Within rev-vdW-DF2, a neutral Pt vacancy (V$_\text{Pt}$) (4-fold site) in LaPt$_{4}$Zn$_{2}$Al (R-3m, rhombohedral) (32 atoms/cell) is found to have a near-Fermi-level density of states (DOS, window half-width ≈ 0.4 eV) of 0.414 states/eV per atom.
RbCl$_{2}$(100) (I4/mmm, tetragonal) (9.0 Å thin film) was studied in HISS, where its ionization potential (IP) equals 7.20 eV.
Within r²SCAN+rVV10, a Ta-on-Sb substitution (Ta$_\text{Sb}$) (5-fold site) in stibnite diantimony trisulfide (site fraction 1/16) (remark: doubtful: the moment doesn't fit the electron count, so bands are partly filled on this k-mesh) is found to have a total spin magnetic moment of the cell of 0.889 μ_B and a largest local magnetic moment (spin contribution) of 0.392 μ_B.
A neutral Ir-on-Rh antisite in Ir3Rh (C2/m) (32-atom cell, Ir-rich) was studied in r²SCAN+SOC (remark: doubtful: it includes the strain energy of another functional's geometry), where its E$_{f}$ equals -0.01 eV.
K3Na2I5 (Immm) was studied in PET-OMAD-S (machine-learned potential), where its lowest optical phonon frequency at Γ (imaginary shown as negative) equals 26.48 1/cm.
Within SG4, PbSn$_{3}$Se$_{4}$ (Cmmm, orthorhombic) is found to have a compression modulus of 56 GPa.
An In-on-Pd substitution (In$_\text{Pd}$) (next to 3 Ga and 6 La) in LaPdGa (P-62m, hexagonal) (dopant: In, 16.7%) was studied in DFT (LDA), where its near-Fermi-level density of states (DOS, window half-width ≈ 0.4 eV) equals 0.650 states/eV per atom.
Within DFT-HSE06, MnPtGe(11-20) (P-6m2, hexagonal) (8.5 Å thin film) is found to have a near-Fermi-level density of states (DOS, window half-width ≈ 0.2 eV) of 0.313 states/eV per atom, a spin polarisation of the electronic states near the Fermi level of -36.53 % and a largest local magnetic moment (spin contribution) of 4.307 μ_B.
CaGa$_{2}$Al$_{2}$(100) (P4/nmm, tetragonal) (8.6 Å thin film) was studied in DFT-r2SCAN, where its surface formation energy equals 0.84 J/m^2.
A neutral P vacancy (V$_\text{P}$) (next to 1 Al, 2 Ga and 1 P) in ordered Ga$_{0.5}$Al$_{0.5}$P (P2$_{1}$/m, monoclinic) (32-atom simulation cell, with respect to the elemental phases) was studied in DFT (LDA) (remark: doubtful: it includes the strain energy of another functional's geometry), where its E$_{f}$ equals 2.65 eV.
The (10-10) surface of MgYZn (P-62m) (12.9 Å film) was studied in vdW-DF3-opt2, where its near-Fermi-level density of states (DOS, window half-width ≈ 0.2 eV) equals 0.984 states/eV per atom.
Neutral antisite Ge on the Ru sublattice (Ge$_\text{Ru}$) in YbRu$_{2}$Ge$_{2}$ (I4/mmm, tetragonal) (25-atom simulation cell, with respect to the elemental phases) was studied in DFT-r2SCAN, where its E$_{f}$ equals 1.69 eV.
Within DFT-r2SCAN, the (010) surface of CsThS2F (P21/m) (8.4 Å film) is found to have an ionization potential (IP) of 4.66 eV.
Within DFT-HSE06, the (110) surface of FePt4Ni4 (I4/mmm) (11.1 Å film) (remark: doubtful: the cells may be in different spin or electronic states, so their differences needn't come from the stated change) is found to have a workfunction of 4.76 eV.
dilithium metasilicate (Li$_{2}$SiO$_{3}$) (Cmc2$_{1}$, orthorhombic) was studied in DFT-PBEsol, where its V/N equals 9.8 A^3/atom. Experiment gives it a volume of 9.84 Å³/atom (diffraction).
Within rVV10, an Al-on-Ge substitution (Al$_\text{Ge}$) (next to 1 Ge and 3 P) in Ge$_{3}$AsP$_{2}$ (C2/m, monoclinic) (site fraction 1/18) is found to have a ΔE$_{sub}$ of -0.50 eV.
Neutral antisite Ir on the Rh sublattice (Ir$_\text{Rh}$) in ScIrRh$_{6}$ (Fm-3m, cubic) (32 atoms/cell) was studied in DFT-r2SCAN, where its average displacement of first-nearest-neighbor atoms away from the defect site equals -0.001 Å and its displacement d$_{max}$ of the most displaced host atom equals 0.018 Å.
Within DFT-PBEsol, the (11-20) surface of TlMnSbI6 (P312) (3.8 Å film) is found to have a largest local magnetic moment (spin contribution) of 4.327 μ_B.
UPd2Ge2 (No. 139) was studied in DFT (LDA) (remark: not the ground state), where its total magnetic moment per atom equals 0.42 μB per atom.
Ca$_{3}$Zr$_{3}$Te$_{3}$S$_{2}$O$_{16}$ (P1, triclinic) (pair in the middle configuration) was studied in MACE-MPA-0 (machine-learned potential), where its pair association energy (negative favors association) equals 0.196 eV.
Within optB86b-vdW, In$_{2}$Al$_{4}$N$_{5}$As (P3m1, trigonal) is found to have a computed E$_{gap}$ (HOMO-LUMO) of 0.000 eV.
Sc substituting for Ti in TiNi2Si6 (P-3m1) (1 in 4) was studied in r²SCAN+SOC, where its near-Fermi-level density of states (DOS, window half-width ≈ 0.4 eV) equals 0.302 states/eV per atom.
Within WC, Sr$_{2}$Ca$_{4}$La(11-20) (P3m1, trigonal) (5.8 Å thin film) (remark: doubtful) is found to have a near-Fermi-level density of states (DOS, window half-width ≈ 0.2 eV) of 1.052 states/eV per atom.
YNbAsO(100) (P4/nmm, tetragonal) (9.8 Å thin film) was studied in DFT-PBEsol, where its surface formation energy equals 1.67 J/m^2.
Within MS-B86bl, Fe$_{3}$Ge (Cmcm, orthorhombic) is found to have a total magnetic moment per atom of 1.65 μB per atom. In experiments on Fe3Ge (Ni3Sn type (D019), P63/mmc), the saturation moment per atom is 1.65 μB (extrapolated to 0 K).
Within DFT-r2SCAN, Ti2Ir6B (Fm-3m) is found to have a near-Fermi-level density of states (DOS, window half-width ≈ 0.4 eV) of 0.366 states/eV per atom.
Within DFT-PBEsol, a neutral K vacancy (V$_\text{K}$) in KAuSe$_{2}$ (P4/mbm, tetragonal) (32-atom simulation cell, with respect to the elemental phases) is found to have an E$_{f}$ of 3.03 eV.
Within PET-OMAD-S+D3(BJ) (machine-learned potential), Sb$_{4}$Te$_{4}$SeS$_{3}$ (P1, triclinic) is found to have a compression modulus of 42 GPa.
Within DD-r²SCANH, a neutral Rb vacancy in Rb2SrCdAs2 (P-4m2) (24-atom cell) (remark: doubtful: the k-mesh, or the interpolation on it, may be too coarse) is found to have a computed largest E$_{g}$ near the Fermi energy of 0.855 eV and a computed E$_{gap}$ (HOMO-LUMO) of 0.256 eV.
Se substituting for Te in TaSiTe (P4/nmm) (1 in 8) was studied in DFT-HSE06 (remark: doubtful: it includes the strain energy of another functional's geometry), where its ΔE$_{sub}$ equals -0.55 eV.
Within DFT-HSE06, the (010) surface of K3F2Br (Immm) (13.1 Å film) is found to have a computed minimum direct energy gap of 4.855 eV.
Within HISS, HfCoAl$_{2}$(001) (Cmcm, orthorhombic) (9.9 Å thin film) is found to have a near-Fermi-level density of states (DOS, window half-width ≈ 0.2 eV) of 0.191 states/eV per atom.